According to hybrid DFT (HSE06), K3O13Si2Ta3 (space group P-62m) has a volume of 13.3 Å³/atom. Experiment gives it a volume of 13.34 Å³/atom (diffraction).